DFT results

PbSrTi2O6 in Amm2, on the lattice of BaSrTi2O6
functional: SevenNet-l3i5 (machine-learned potential)
remark: without LO-TO splitting
maximum zone-center phonon frequency (no LO-TO splitting): 660 cm-1

YNbO4 in P2/c
functional: SevenNet-l3i5 (machine-learned potential)
remark: without LO-TO splitting
maximum zone-center phonon frequency (no LO-TO splitting): 772 cm-1
experiment: YNbO4 (M fergusonite (monoclinic), C2/c): highest zone-centre phonon 832 cm⁻¹ (Raman-active modes only, Raman spectroscopy)

orthorhombic tridymite (SiO<sub>2</sub>) in C222<sub>1</sub>, +4.5% [010] uniaxial strain
functional: r2SCAN+D3(BJ)
remark: without LO-TO splitting
maximum zone-center phonon frequency (no LO-TO splitting): 1257 cm-1
experiment: unstrained SiO2 (rutile (stishovite), P42/mnm): highest zone-centre phonon 967 cm⁻¹ (Raman scattering)

tetragonal RuO<sub>2</sub> in P4<sub>2</sub>/mnm
functional: PBE
remark: without LO-TO splitting
maximum zone-center phonon frequency (no LO-TO splitting): 693 cm-1
experiment: highest zone-centre phonon 715 cm⁻¹ (rutile, B2g, highest of Raman-active modes only, Raman scattering)

wurtzite AlN, -0.8% [11-20] uniaxial strain
functional: PBEsol
remark: without LO-TO splitting
maximum zone-center phonon frequency (no LO-TO splitting): 718 cm-1
experiment: AlN (F-43m): highest zone-centre phonon 646 cm⁻¹ (film, infrared spectroscopic ellipsometry)

orthorhombic InGaP<sub>2</sub> in Pmn2<sub>1</sub>, -2.25% (001) biaxial strain
functional: PBE
remark: without LO-TO splitting
maximum zone-center phonon frequency (no LO-TO splitting): 363 cm-1
experiment: unstrained InGaP2 (alloy, F-43m): highest zone-centre phonon 372 cm⁻¹ (infrared transmission)

CaC2-type BaO<sub>2</sub>, +0.8% (100) biaxial strain
functional: PBEsol
remark: without LO-TO splitting
maximum zone-center phonon frequency (no LO-TO splitting): 914 cm-1
experiment: unstrained BaO2 (I4/mmm): highest zone-centre phonon 843 cm⁻¹ (powder, Raman)

Ga8Se5S3 in P3m1
functional: MACE-MPA-0+D3(BJ) (machine-learned potential)
remark: without LO-TO splitting
maximum zone-center phonon frequency (no LO-TO splitting): 329 cm-1

ScAl5WO12 in P1
functional: SevenNet-l3i5 (machine-learned potential)
remark: without LO-TO splitting
maximum zone-center phonon frequency (no LO-TO splitting): 850 cm-1

WC-type NbN, +0.5% [0001] uniaxial strain
functional: PBE
remark: without LO-TO splitting
maximum zone-center phonon frequency (no LO-TO splitting): 515 cm-1

tetragonal RbCaInP<sub>2</sub> in P-4m2, -2.4% (001) biaxial strain
functional: PBEsol
remark: without LO-TO splitting
maximum zone-center phonon frequency (no LO-TO splitting): 331 cm-1

trigonal SnSi<sub>5</sub>C<sub>6</sub> in P31m
functional: GFN1-xTB (tight binding)
remark: without LO-TO splitting
maximum zone-center phonon frequency (no LO-TO splitting): 805 cm-1

hexagonal TiSiC<sub>2</sub> in P6<sub>3</sub>mc, +3% [0001] uniaxial strain
functional: PBE
remark: without LO-TO splitting
maximum zone-center phonon frequency (no LO-TO splitting): 744 cm-1

Ga<sub>2</sub>SeS, two-dimensional crystal, biaxially strained in plane by +2%
functional: CHGNet 0.3.0 (machine-learned potential)
remark: without LO-TO splitting
maximum zone-center phonon frequency (no LO-TO splitting): 207 cm-1

hexagonal K<sub>2</sub>CdZnAs<sub>2</sub> in P-6m2
functional: LDA
remark: without LO-TO splitting
maximum zone-center phonon frequency (no LO-TO splitting): 246 cm-1

TaMoS4 in P-6m2
functional: r2SCAN+D3(BJ)-ATM
remark: without LO-TO splitting
maximum zone-center phonon frequency (no LO-TO splitting): 454 cm-1